DFT results

Task: estimate the PBEsol result for BaLa2ZnO5 (space group I4/mcm).
Answer: static dielectric constant 33
When it is measured, the static permittivity is 20.3 (polycrystal, microwave dielectric measurement).

Q: What does r2SCAN give for NaAgAs2S4 (space group P1)?
A: The static dielectric constant is 27.

Task: estimate the r²SCAN+rVV10 result for Rb2MgGeCl6 (space group R-3).
Answer: static dielectric constant 16

Q: What does HSE06 give for Ca2Si (space group Fm-3m)?
A: The static dielectric constant is 15.

Q: What does r2SCAN give for alpha-NaAlO2 (space group R-3m)?
A: The static dielectric constant is 8.

Task: estimate the r2SCAN result for K2Zr(PO4)2 (space group P-3).
Answer: static dielectric constant 8

Task: estimate the r2SCAN result for SrBrCl (space group P4/nmm).
Answer: static dielectric constant 16

Task: estimate the r2SCAN result for ZrTi2O6 (space group I-42d).
Answer: static dielectric constant 67

Task: estimate the r²SCAN+rVV10 result for K2HgSe2 (space group Pbam).
Answer: static dielectric constant 7

Task: estimate the r²SCAN+rVV10 result for ZrBr2 (space group P63/mmc).
Answer: static dielectric constant 10

Q: What does r2SCAN give for pyrite-type RuS2 (space group Pa-3)?
A: The static dielectric constant is 18.

Task: estimate the r2SCAN result for MoSi2O7 (space group C2).
Answer: static dielectric constant 4

Task: estimate the r2SCAN result for Na5LiO2Se (space group P4/mmm).
Answer: static dielectric constant 6

Q: What does PBEsol give for Ti2NbO2N3 (space group Cmcm)?
A: The static dielectric constant is 53.

Task: estimate the r²SCAN+rVV10 result for Tl2W2O7 (space group Amm2).
Answer: static dielectric constant 37

Q: What does r²SCAN+rVV10 give for Na5PS4Br2 (space group Amm2)?
A: The static dielectric constant is 7.